Computed values

Crystal, Space group, System, Theory, Result, expt.
CoCu2Al2, R3m, +1% biaxial strain in the (0001) plane, GGA-PBE, lattice parameter along the a axis 2.741 Å; length of lattice vector c 30.74 Å; crystal density 5.977 g/cc; ⟨dNN⟩ 2.509 Å; smallest first-neighbour distance of cobalt 2.437 Å; maximum first-shell bond length around cobalt 2.741 Å, -
TiRh, "P-6m2, hexagonal", -, GGA-PBEsol, mean atomic volume 14.7 Å³ per atom, TiRh (P4/mmm): volume = 14.60 Å³/atom (diffraction)
Ge2Y2Te5, "P-3m1, trigonal", "(0001) biaxial strain, ε = -1.5%", DFT-LDA, theoretical minimum direct energy gap 0.981 eV, -
TaTe2 (tantalum(IV) telluride), "P6_3/mmc, hexagonal", -, DFT-LDA, mean atomic volume 24.9 Å³ per atom, TaTe2 (C2/m): volume = 26.32 Å³/atom (diffraction)
WMoS3Te, "P3m1, trigonal", "(0001) biaxial strain, ε = -1.5%", PBE+D3(BJ), energy relative to the unstrained structure 7.340 meV/atom; mean in-plane stress σ∥ (positive = tensile) -4.119 GPa, -
Hf2NbCr2C5, "R3m, rhombohedral", spins antiparallel between neighbouring (10-10) planes, r²SCAN, DOS within ~0.4 eV of EF 0.321 states/eV per atom; largest atomic spin magnetic moment 2.052 μ_B, -
Ti4CoAl7, "Imm2, orthorhombic", "(001) biaxial strain, ε = -3%", GGA-PBE, mean atomic volume 14.7 Å³ per atom, -
SnZnO2, "Imma, orthorhombic", -, DFT-LDA, mean atomic volume 16.1 Å³ per atom, -
PtCu3, Pm-3m, -, r²SCAN, DOS within ~0.2 eV of EF 0.405 states/eV per atom; Fermi velocity averaged over the Fermi surface 6.410 10⁵ m/s; modulus of rigidity (Hill average) 61.79 GPa; Hill-averaged Young's modulus 167.3 GPa; second-order elastic constant C11 236.4 GPa; second-order elastic constant C12 168.7 GPa, -
Sr2Mn2O5, "Pbam, orthorhombic", spins antiparallel between neighbouring (100) planes, LDA+U, largest atomic spin magnetic moment 3.555 μ_B, "Sr2Mn2O5 (Pbam): ordered moment = 3.44 μB (for Mn, 20 K, neutron powder diffraction)"
Sc5In2N7, I4/mmm, +1.5% uniaxial strain along [001], GGA-PBE, lattice parameter along the a axis 3.217 Å; length of lattice vector c 32.72 Å; crystal density 5.420 g/cc; ⟨dNN⟩ 2.264 Å; smallest first-neighbour distance of indium 2.275 Å; maximum first-shell bond length around indium 2.417 Å, -
GeBi2As2I2, "R-3m, rhombohedral", -, vdW-DF-cx, theoretical minimum direct energy gap 0.214 eV, -